We ran MACE-MPA-0 (machine-learned potential) on Pd₂BaP₂ (I4/mmm, #139) (I4/mmm starting geometry) and found that its volume per atom is 19.3 Å³/atom.
When Fe₂As (P4/nmm, #129) (ferromagnetic) is calculated with PBEsol, the volume per atom is 12.3 Å³/atom. Experimentally, Fe2As (P4/nmm) has a volume of 13.10 Å³/atom (diffraction).
We ran PET-OMat-S (machine-learned potential) on Co₆FeMn (Fm-3m, #225) and found that its volume per atom is 11.0 Å³/atom.
When MnCo₂Fe₃ (P4/mmm, #123) (-2% equibiaxial strain in (001)) is calculated with MEAM (force field), the volume per atom is 11.6 Å³/atom.
We ran PET-OMat-S (machine-learned potential) on B₄NPSb₂ (R3m, #160) and found that its volume per atom is 13.7 Å³/atom.
When SnGe₂SiO₈ (Cmmm, #65) is calculated with PBEsol, the volume per atom is 9.7 Å³/atom.
When CdPbSe₂ (P-6m2, #187) is calculated with rev-vdW-DF2, the volume per atom is 34.9 Å³/atom.
When Sn₄SeTe₃ (P4/mmm, #123) (-4.5% equibiaxial strain in (001)) is calculated with r2SCAN, the volume per atom is 28.4 Å³/atom.
When W₃Hf₂N₅ (P-6m2, #187) is calculated with rSCAN, the volume per atom is 10.7 Å³/atom.
We ran PBE on AlIn₂Sb₃ (I-4m2, #119) and found that its volume per atom is 34.6 Å³/atom.
When Mn3SiO5 (C2/m) is calculated with PBE+U, the volume per atom is 12.0 Å³/atom.
When Ba₃B₂As₄ (P2₁2₁2₁, #19) (2 GPa) is calculated with r2SCAN, the volume per atom is 30.0 Å³/atom.
We ran PBEsol on ZnTe (F-43m) (+2.25% biaxial strain in the (001) plane) and found that its volume per atom is 28.5 Å³/atom. When unstrained ZnTe (F-43m) is measured, the volume is 28.22 Å³/atom (diffraction).
We ran r²SCAN+rVV10 on Ti₂ZrPb₃O₉ (Cmmm, #65) (2 GPa) and found that its volume per atom is 12.7 Å³/atom.
We ran PBE on In₈NiTm₂ (P4/mmm, #123) and found that its volume per atom is 23.3 Å³/atom.
We ran SCAN on W₃Ti₂NbN₆ (P3m1, #156) (10 GPa) and found that its volume per atom is 9.7 Å³/atom.